Simulation summary

Q: What does LDA give for chernovite (YAsO₄)?
A: The volume is 13 Å³/atom.
In experiments on it, the volume is 12.40 Å³/atom (diffraction).

Q: What does PBE give for V_Bi⁰ in a sheet of BiSbSe₃ (20-atom host supercell) (remark: doubtful)?
A: The work function φ is 6.0 eV.

Task: estimate the GW (G0W0@PBE) result for V2Co2SnSi [P-4m2].
Answer: computed energy gap 0.6 eV

Task: estimate the r2SCAN result for monoclinic V₂Mo₈Ge₃Si₃ [No. 5].
Answer: cell parameter a 10.84 Å, length of lattice vector b 9.720 Å, lattice constant c 4.844 Å, theoretical density 8.513 g/cm3, mean nearest-neighbor separation 2.522 Å and conventional unit cell angle β 116.5 degrees

Task: estimate the MACE-MPA-0 (machine-learned potential) result for the (10-10) surface of Co2NiSi6 [P-3m1] (9.8 Å film).
Answer: γ_surf 1.6 J/m2

Task: estimate the r2SCAN+D3(BJ)-ATM result for F_O (3-fold site) in orthorhombic ZrO₂ [No. 29] (site fraction 1/16) (remark: doubtful: it includes the strain energy of another functional's geometry).
Answer: substitution energy E_sub 1.3 eV

Task: estimate the PBEsol result for tetragonal WMo₂ [No. 139].
Answer: DOS within ~0.2 eV of EF 0.562 states/eV per atom and average vF 7.127 10⁵ m/s

Q: What does LDA give for tetragonal MnAl [No. 123]?
A: The DOS within ~0.2 eV of EF is 0.552 states/eV per atom, the average vF is 4.530 10⁵ m/s, the spin polarisation near the Fermi level is -43.08 % and the maximum site-projected spin moment is 2.494 μB.
Measurements on MnAl (τ, P4/mmm) find an ordered moment of 1.94 μB (for Mn).

Q: What does PBE give for WMoN2 [P3m1]?
A: The lowest optical phonon frequency at Γ (imaginary shown as negative) is 94.99 1/cm.

Task: estimate the HSE06 result for ZnCdRh4O8 [F-43m] (remark: doubtful: it includes the strain energy of another functional's geometry).
Answer: E_mix (ref. ZnRh₂O₄ and CdRh₂O₄, both Fd3̄m) 12.83 meV atom⁻¹

Q: What does LDA give for the NaCl-type GdSb(001) surface (d_slab = 15.3 Å)?
A: The magnetic moment is 3.5 μ_B/atom.

Task: estimate the PBE result for the monoclinic Nb₃Co₈(100) surface [No. 12] (d_slab = 12.0 Å).
Answer: mean nearest-neighbor separation 2.487 Å, film thickness (nucleus to nucleus) 11.26 Å and minimum atomic pair distance r_min 2.417 Å

Task: estimate the PBEsol+D3(BJ) result for the rhombohedral In₂S₃(0001) surface [No. 167] (d_slab = 11.9 Å).
Answer: CBM depth below vacuum 5.9 eV

Q: What does PET-OMAD-S (machine-learned potential) give for the trigonal Ge₃SSeTe(112̄0) surface [No. 156] (d_slab = 5.9 Å)?
A: The γ_surf is 0.5 J/m2.

Q: What does LDA give for a 2D sheet of monoclinic MoReS₄ [No. 12] (2-layer)?
A: The DOS within ~0.2 eV of EF is 0.455 states/eV per atom.

Task: estimate the r2SCAN result for Cl_P (site 7 of 8) in monoclinic YTh₃P₈ [No. 6] (site fraction 1/16).
Answer: DOS within ~0.4 eV of EF 0.147 states/eV per atom